DFT results

| crystal | symmetry | system | theory | remark | result | lab value |
|---|---|---|---|---|---|---|
| PbS | P63/mmc | - | PBE0 | - | computed direct gap E$_g$,dir 2.738 eV | PbS (rocksalt, Fm-3m): smallest direct gap 0.41 eV (300 K, direct) |
| AlGaBN$_3$ | P3m1 | - | GW (G0W0@PBE) | - | computed energy gap 4.0 eV | - |
| Ag2AsO3F | C2/c | - | SevenNet-0 (machine-learned potential) | - | formation energy from the elements -0.9 eV per atom | - |
| lithium tantalum niobium oxide (Li$_2$TaNbO$_6$) | R3 | (0001)-plane biaxial strain: +3% | PBE | - | strain energy E$_s$ 19.12 meV per atom; mean in-plane stress (negative in compression) 8.433 GPa | - |
| austenite (iron) | - | - | PBE | not the ground state; doubtful: the run may have ended in a false, metastable or unconverged electronic or spin state | cell volume per atom 11 A^3/atom | volume 11.58 Å³/atom (diffraction) |
| PbSi$_2$C$_2$Sn | Imm2 | - | PBEsol | - | D(E) averaged from about 0.2 eV below to about 0.2 eV above E$_F$ 0.193 states/eV per atom | - |
| ilmenite-type ZnTiO3 | R-3 | - | rigid-ion Morse (force field) | without LO-TO splitting | highest-frequency Γ mode without LO–TO splitting 799 cm⁻¹ | - |
| Ni$_3$PdGe$_2$Si$_2$ | Pm | - | PET-OMat-S (machine-learned potential) | - | frequency of the lowest Γ-point optical mode (negative values denote imaginary frequencies) 109.8 cm⁻¹ | - |